Simulation summary

AuScO2 in No. 166, keeping the AgScO2 lattice by PBEsol+U => computed Eg 1.60 eV
MoRu4Co3 in No. 35 by r²SCAN => DOS within ~0.2 eV of EF 0.987 states/eV per atom, spin polarisation of the electronic states near the Fermi level -6.17 %, largest atomic spin magnetic moment 1.459 Bohr magnetons
FeIrPtGa in No. 216 by r²SCAN => DOS within ~0.2 eV of EF 0.752 states/eV per atom, ⟨vF⟩ 2.887 10⁵ m/s, spin polarisation of the electronic states near the Fermi level -49.05 %, largest atomic spin magnetic moment 3.333 Bohr magnetons
C7H4Cl2O in P21, at 2 GPa by rVV10 => volume 11.0 Å³ per atom; vs observed: C7H4Cl2O (P21) at ambient pressure: volume 12.56 Å³/atom (120 K, diffraction)
HgF in No. 225 by r²SCAN+D3(BJ) => ΔHf -0.93 eV atom⁻¹; vs observed: HgF (tetragonal, I4/mmm): formation enthalpy -1.27 eV/atom (298 K)
MgPbMn2Te4 in No. 160 by HSE12s (remark: not the ground state) => computed Eg 1.45 eV
Cr3GaHfSe8 in No. 160, ↑↑↓ spin order by HSE => computed Eg 0.86 eV
BaAs2Cl8 in No. 12 by r²SCAN+D3(BJ) (remark: doubtful) => cell length c 7.366 Å
NaCa2BiO5 in No. 71 by HSE (remark: doubtful: two programs disagree under PBEsol) => reciprocal of the direction-averaged inverse hole effective mass 1.992 mₑ
C8H8Br4 in No. 14, P = 2 GPa by HSE06+D3(BJ) (remark: doubtful) => average electron effective mass 1.86 mₑ
C12H10Cl2HgN2O4 in No. 2 by r²SCAN+D3(BJ) => lattice parameter a 3.752 Å, b lattice parameter 6.471 Å, cell length c 14.40 Å, theoretical density 2.524 g/cm³, average nearest-neighbour interatomic distance 1.271 Å; vs observed: a = 3.83, b = 6.563, c = 14.583 Å (single crystal, 298 K, single-crystal X-ray diffraction, on the paper's own axes)
Ti5Pd in No. 123, +1.6% axial strain along [001] at fixed cross-section by GGA-PBEsol => DOS within ~0.2 eV of EF 1.257 states/eV per atom, E_strain 1.513 meV/atom, uniaxial stress (tension positive) 2.605 GPa